* FeSi-type MnSi, on the r2SCAN structure: PBEsol with its own U and V (remark: with U alone) μ_spin(Mn) 3.18 μB; vs lab value: ordered moment 0.4 μB (cubic B20, for Mn, 0 K)
* tetragonal LaOCl: vdW-DF-cx lattice parameter a 4.078 Å, unit-cell parameter c 6.867 Å; vs lab value: a = 4.119, c = 6.883 Å
* w-AlN: HSE06+D3 lattice parameter a 3.083 Å, unit-cell parameter c 4.923 Å; vs lab value: a = 3.111, c = 4.979 Å (wurtzite)
* cubic perovskite RbCoF3: r2SCAN+U, with HSE06's ε∞ (remark: with the DFT code's ε∞) static dielectric constant ε_0 6.1; vs lab value: static permittivity 6.32 (infrared reflectivity fit)
* tetragonal CaWO4: r2SCAN+rVV10 (remark: the highest polar mode's) transverse optical phonon frequency at the Γ point 796 cm^-1
* KH3Se2O6 (Pbcn): r2SCANh computed band-gap energy 6.09 eV; vs lab value: optical gap 4.88 eV (single crystal, 293 K, optical absorption edge)
* perovskite CaSnO3: r2SCAN0 elastic stiffness c33 290 GPa, elastic stiffness c44 89.2 GPa, elastic stiffness c66 108 GPa
* skutterudite CoAs3 (Im-3): r2SCAN-L ΔE_f -0.28 eV per atom
* Nd2Te3 (Pnma), on the r2SCAN+rVV10 structure: HISS (remark: 4f levels left out) computed E_g^dir 0.55 eV; vs lab value: Nd2Te3 (Th3P4 type, I-43d): band gap 0.6 eV
* cubic Cs2NaFeCl6: r2SCAN+rVV10 computed band-gap energy 1.66 eV; vs lab value: optical gap 2.1 eV (roughly, at room temperature, by optical absorption and photoluminescence, on a single crystal)
* Li3NiCoMnO6 (C2): vdW-DF3-opt2 computed E_g^dir 0.75 eV
* Bi2Mo3O12 (P21/c): PBE0 computed band-gap energy 4.71 eV; vs lab value: band gap 2.88 eV
* Cs2Cd3Te4 (Ibam): MS2 computed band-gap energy 2.06 eV; vs lab value: band gap 2.45 eV (single crystal, direct, undoped)
* K2CuIn3Se6 (C2/c): DFT-PBEsol average volume per atom 28.8 Å3/atom; vs lab value: volume 28.88 Å³/atom (293 K, diffraction)
* AuSe (C2/m): DFT (LDA) ΔE_f -0.04 eV per atom; vs lab value: formation enthalpy -8.36 kJ/mol (with 3–5% of the gold replaced by silver, at 298 K, by solid-state galvanic cells)
* bixbyite Y2O3: revPBE lattice parameter a 10.721 Å; vs lab value: a = 10.6 Å
* alpha-TeO2: vdW-DF-cx lattice parameter a 4.813 Å, unit-cell parameter c 7.482 Å; vs lab value: a = 4.805, c = 7.609 Å (tetragonal, distorted rutile)
* 3R-CuCrO2: DFT-PBEsol ΔE_f -1.44 eV per atom; vs lab value: formation enthalpy -670.8 kJ/mol (delafossite 3R, powder, 298 K, third-law analysis of literature emf data with measured heat capacity)
* Yb (Fm-3m): DFT (r2SCAN) lattice parameter a 5.199 Å; vs lab value: a = 5.46 Å (fcc, 298 K)
* filled skutterudite PrRu4P12: B3LYP elastic stiffness c33 290 GPa, elastic stiffness c44 110 GPa, elastic stiffness c66 110 GPa
* ZrGeO4 (I41/a): HSE06+D3 computed E_g^dir 6.07 eV
* α-Sn (Fd-3m): SCAN isotropic shear modulus 22.7 GPa, tensile modulus (isotropic) 57.9 GPa, isotropic Poisson ratio ν 0.272, elastic stiffness c11 63.6 GPa, elastic stiffness c12 31.6 GPa, elastic stiffness c13 31.6 GPa; vs lab value: C11 69.1 GPa (α (diamond cubic)), C12 29.3 GPa (semiconducting form); Sn (I41/amd): shear modulus 21 GPa (polycrystal, rolled), Young's modulus 55 GPa (298 K); Sn (beta (white tin), I41/amd): Poisson's ratio 0.33
* LuNi2B2C (I4/mmm): r2SCAN, Reuss's bound at 300 K bulk modulus K 195 GPa
* rock-salt RbBr (Fm-3m): DFT-PBEsol transverse optical phonon frequency at the Γ point 85.2 cm^-1; vs lab value: zone-centre TO phonon 88 cm⁻¹ (infrared reflectivity oscillator fit)
* alpha-MoO3 (Pnma), on the r2SCAN+rVV10 structure: G0W0@PBE computed E_g^dir 4.49 eV; vs lab value: MoO3 (orthorhombic alpha-MoO3, Pnma): smallest direct gap 3.2 eV (nanostructure, diffuse reflectance spectroscopy)
* B27-TiB: RPBE magnetization M 0.00 Bohr magnetons per atom
* MnNi (P4/mmm): revPBE average volume per atom 12.1 Å3/atom; vs lab value: volume 11.89 Å³/atom (diffraction)
* Ta3N5 (Cmcm): r2SCAN+rVV10 (remark: the highest of several in any direction) ω_LO(Γ) 962 cm^-1
* Pb3BiV3O12 (Cc): DFT-PBE ΔE_f -1.95 eV per atom
* Nb3Ir (Pm-3n): MS2 lattice parameter a 5.125 Å; vs lab value: a = 5.135 Å (experimental value quoted from ICSD 640833)
* Na2ZnGe2S6 (Cc), on the r2SCAN structure: HISS computed band-gap energy 3.97 eV; vs lab value: band gap 3.25 eV
* beta-Ga2Se3 (Cc), on the r2SCAN structure: G0W0@r2SCAN, plus r2SCAN's shift by spin-orbit coupling computed E_g^dir 2.41 eV; vs lab value: band gap 1.98 eV (β, 300 K, electrical)